Simulation summary

Compound & Space group & System & Method & Remark & Volume [Å³/atom] & experiment \\
\hline
ordered CdS0.5Se0.5 & R3m, #160 & - & PET-OMAD-S (machine-learned potential) & - & 26 & - \\
In2Zn2CdO6 & R3m, #160 & -1.6% biaxial strain in the (11-20) plane & SevenNet-l3i5 (machine-learned potential) & - & 14 & - \\
ordered Sr0.5Ca0.5S & P4/mmm, #123 & - & r2SCAN meta-GGA & - & 25 & - \\
Zn3Cd3Mg2O8 & P3m1, #156 & +1.2% uniaxial strain along [0001] & DFT-LDA & - & 13 & - \\
AlRu4NbTi2 & R-3m, #166 & - & DFT (PBE) & - & 15 & - \\
SnHgPb3S5 & I4mm, #107 & - & PET-MAD-S 1.6 (machine-learned potential) & - & 26 & - \\
B2 NiAl & Pm-3m & - & DFT (PBE) & - & 12 & volume 11.96 Å³/atom (diffraction) \\
FeNi & Pm-3m, #221 & - & DFT (PBE) & - & 12 & FeNi (P4/mmm): volume 11.49 Å³/atom (diffraction) \\
ordered Ga0.5Al0.5Sb & R3m, #160 & - & DFT (PBEsol) & - & 30 & - \\
Hg2Cd2S2TeSe & Pm, #6 & +0.8% uniaxial strain along [001] & MACE-MPA-0+D3(BJ) (machine-learned potential) & - & 29 & - \\
Mg3Mn3B4O12 & R3 & - & PBE+U & - & 12 & - \\
AlGaScN3 & I4mm, #107 & - & DFT-LDA & - & 10 & - \\
Bi2Al2Li3 & C2/m, #12 & +2% biaxial strain in the (010) plane & SevenNet-l3i5 (machine-learned potential) & doubtful: it relaxed to a cell whose proportions differ from the given one's by over 8% & 26 & - \\
ordered PbS0.25Se0.75 & P4/mmm, #123 & - & r2SCAN meta-GGA & - & 29 & - \\
marcasite-type RuAs2 & Pnnm & - & DFT (PBE) & - & 17 & volume 16.61 Å³/atom (diffraction) \\
InAuNi & P3m1, #156 & - & DFT-LDA & - & 15 & - \\
Sn2CuAg5 & Pmm2, #25 & - & PW91 & - & 19 & - \\
FeKSe2 & C2/c, #15 & - & SevenNet-0 (machine-learned potential) & - & 28 & - \\
Heusler InPd2Mg & - & - & DFT (PBE) & - & 17 & - \\
Cr2CN & P-6m2, #187 & +1.2% biaxial strain in the (10-10) plane & PET-OMat-S (machine-learned potential) & - & 8 & - \\
6H-ZnS & - & +0.8% biaxial strain in the (0001) plane & PET-OMat-S (machine-learned potential) & - & 20 & unstrained ZnS (16-layer polytype, P63mc): volume 19.78 Å³/atom (diffraction) \\
ordered Ge0.7Si0.3 & R3m, #160 & +4.5% uniaxial strain along [0001] & DFT (PBE) & - & 24 & - \\
MoWS2Se2 & P3m1, #156 & +1.2% biaxial strain in the (0001) plane & SevenNet-l3i5+D3(BJ) (machine-learned potential) & - & 19 & - \\
YLa5O9 & R3, #146 & +2.4% biaxial strain in the (0001) plane & SevenNet-0 (machine-learned potential) & - & 16 & - \\
Mo4S3Se3Te2 & P3m1, #156 & +2.4% biaxial strain in the (0001) plane & PET-OMat-S+D3(BJ) (machine-learned potential) & - & 21 & - \\
SnPbLa2O6 & R-3, #148 & - & MACE-MPA-0 (machine-learned potential) & - & 17 & - \\
ordered Zr0.25Ti0.75O2 & P2/m, #10 & - & r2SCAN meta-GGA & - & 11 & - \\
VTiLa2O6 & P4/mmm, #123 & - & DFT (PBE) & - & 12 & - \\
InCu & P3m1, #156 & - & DFT (PBE) & - & 19 & - \\
Ga2B2N3As & Pmm2, #25 & at 4 GPa & DFT-LDA & - & 12 & - \\
Mo4Co3Ni5Sn4 & P-43m & - & DFT (PBE) & - & 14 & - \\
zinc-blende NbN & F-43m & - & DFT (PBEsol) & - & 13 & NbN (Fm-3m): volume 10.47 Å³/atom (diffraction) \\